Task: estimate the r2SCAN result for AuCuGeHgS4 [I-4].
Answer: volume 21.2 Å³ per atom

Task: estimate the PET-OMat-S (machine-learned potential) result for bismuth oxyselenide [I4/mmm].
Answer: volume 19.1 Å³ per atom
Experimentally, it has a volume of 18.49 Å³/atom (diffraction).

Q: What does HSE06 give for Cs3Rb5Se4 [Pm]?
A: The mean distance from the Se site to its first shell of neighbours is 3.590 Å.

Task: estimate the r2SCAN result for Ag2HgPbS2Se2 [Fmm2] (remark: metallic, and in good metals electrons carry most of the heat; the lattice part leaves out scattering by electrons, so may be too high).
Answer: lowest optical phonon at the zone centre (negative if imaginary) 18.32 cm⁻¹, mean lattice thermal conductivity at 300 K 0.479 W/(m K) and mean lattice thermal conductivity at 300 K with a single isotope of each element 0.480 W/(m K)